First-principles data

## YGaAl<sub>6</sub>N<sub>8</sub> in C2/m
MACE-MPA-0 (machine-learned potential) results
remark: without LO-TO splitting
maximum zone-center phonon frequency (no LO-TO splitting): 805 cm^-1

## TiFe in Pm-3m
DFT (r2SCAN) results
remark: doubtful
density of states N(E) averaged over approximately E<sub>F</sub> ± 0.2 eV: 0.202 states/eV per atom
average Fermi velocity: 5.314 10⁵ m/s

## YGa2N3 in P-3m1
DFT (LDA) results
min. optical phonon freq. at Γ (imag. as negative): -127.1 cm^-1

## LiInSnO<sub>4</sub> in Pmc2<sub>1</sub>
HSEsol results
theoretical direct band gap: 3.632 eV

## BePr<sub>3</sub>PS<sub>4</sub> in P-43m
DFT (PBEsol) results
net spin moment: 0.67 μ_B/atom

## TiWGe<sub>2</sub>Si<sub>2</sub> in Amm2
PET-OMat-S (machine-learned potential) results
remark: without LO-TO splitting
maximum zone-center phonon frequency (no LO-TO splitting): 312 cm^-1

## ordered PbZr<sub>0.5</sub>Ti<sub>0.5</sub>O<sub>3</sub> in Pmm2
DFT (LDA) results
⟨ε<sub>∞</sub>⟩: 6.511
isotropically averaged refractive index n(λ → ∞): 2.552
experiment: PbZr0.5Ti0.5O3 (alloy, P4mm): refractive index = 2.54 (film, ellipsometry at 633 nm); PbZr0.5Ti0.5O3 (perovskite, P4mm): electronic permittivity = 5.64 (film, spectroscopic ellipsometry)

## full-Heusler FeCo<sub>2</sub>Ge
DFT (PBEsol) results
net spin moment: 1.36 μ_B/atom
experiment: saturation moment per atom = 1.48 μB (Heusler)